Simulation summary

Formula, Symmetry, System, experiment, Theory, Remark, Result
BeZn₃TeS₃, "Imm2, No. 44", "ordered, space group Cm, 42% unlike pairs", -, r2SCAN meta-GGA, -, hole mass (harmonic mean over directions) 0.356 m_e; median energy of the optical transitions 6.306 eV; energy relative to the R3m order 10.04 meV/atom
Ho₄Fe₅Si₃, "P4mm, No. 99", -, -, DFT (PBE), -, volume 17.5 Å³ per atom
LiIn₂S₃I, "Cm, No. 8", -, -, HSE06 hybrid DFT, -, computed band gap 2.34 eV
ordered Mg₀.₃₇₅Hg₀.₆₂₅S, "R3m, No. 160", external pressure of 3 GPa, -, HSE06 hybrid DFT, -, computed band gap 1.38 eV
barium digermanide, "P6/mmm, No. 191", -, BaGe2 (I41/amd): volume 27.76 Å³/atom (diffraction), HSE06 hybrid DFT, -, volume 28.3 Å³ per atom
LaCuPb, "P6₃mc, No. 186", (101̄0) plane strained biaxially by +1.5%, -, r2SCAN meta-GGA, -, volume 25.9 Å³ per atom
MgScPdNi, "F4̄3m, No. 216", -, -, r2SCAN meta-GGA, without LO-TO splitting, highest zone-center phonon 288 cm⁻¹
Ba2CaSb2, P-3m1, on the lattice of Ba2SrSb2, -, DFT (PBEsol), -, mean distance to the nearest neighbour 3.429 Å; mean distance from the Ca site to its 12 nearest neighbours 3.771 Å
ordered CdSe₀.₂Te₀.₈, "I4̄, No. 82", -, -, PET-MAD-S 1.6+D3(BJ) (machine-learned potential), -, volume 33.2 Å³ per atom
Sc2GeO5, C2/c, -2% uniaxial strain along [010], -, DD-r²SCANH, -, computed band gap 7.62 eV
Sn₂Pb₂GeSTe₄, "Imm2, No. 44", (001) plane strained biaxially by -0.5%, -, r2SCAN meta-GGA, -, lattice constant a 4.409 Å; lattice constant b 21.97 Å; lattice constant c 6.477 Å; density 6.706 g/cm³; mean distance to the nearest neighbour 2.890 Å; shortest distance from Te to its first shell of neighbours 3.004 Å
LaHI₂, "P6₃/mmc, No. 194", -, -, vdW-DF, doubtful, electron effective mass 2.90 electron masses
ordered FeS₀.₂₅Te₀.₇₅, "P4mm, No. 99", -, -, DFT-LDA, -, magnetic moment 0.57 μB per atom
SnCl₃F₃Si, "C2/m, No. 12", -, -, r²SCAN+rVV10, doubtful, hole mass (harmonic mean over directions) 2.874 m_e
PtCuGaAl, F-43m, -, -, DFT-LDA, -, density of states within about 0.2 eV of the Fermi level 0.236 states/eV per atom; mean Fermi velocity 10.68 10⁵ m/s
Ni₄Sn₃Sb, "C2/c, No. 15", -, -, SevenNet-l3i5 (machine-learned potential), -, shear modulus (Hill average) 33.62 GPa; Young's modulus (Hill average) 91.87 GPa; highest zone-centre vibration of the computed cell 255.8 cm⁻¹; energy relative to the Pmm2 order -4.466 meV/atom; Poisson's ratio (Hill average) 0.366; longitudinal speed of sound in a polycrystal 4.331 km/s
TaIr, Cmcm, -, TaIr (Pmma): volume 15.47 Å³/atom (diffraction), HSE03, -, volume 16.3 Å³ per atom
MgCu2SiSe4, Pmn21, -0.5% uniaxial strain along [010], -, HSE06 hybrid DFT, -, computed band gap 2.16 eV
CsLiTeBr4Cl2, C2, at 4 GPa, -, TASK, -, electron effective mass 1.17 electron masses
RuCo2Ni2Si10, R3m, -2.4% biaxial strain in the (0001) plane, -, DFT (PBEsol), -, "density of states within about 0.4 eV of the Fermi level 0.263 states/eV per atom; energy relative to the unstrained cell 16.58 meV/atom; mean in-plane stress, positive in tension -8.729 GPa"
ordered MoS₀.₅Te₁.₅, "P3m1, No. 156", "ordered, space group P3m1, 18% unlike pairs", -, DFT-LDA, -, volume 22.1 Å³ per atom
V₂SnO₆, "C2/c, No. 15", constrained to the Ta₂SnO₆ lattice, -, DFT (PBEsol), -, computed band gap 0.89 eV
BaSrY₂O₅, "P1̄, No. 2", "ordered, space group P1̄, 0% unlike pairs", -, r2SCAN meta-GGA, -, volume 16.7 Å³ per atom
AuSi₄, "Ccce, No. 68", -, -, optB88-vdW, "doubtful: the k-mesh, or the interpolation on it, may be too coarse", density of states within about 0.2 eV of the Fermi level 0.415 states/eV per atom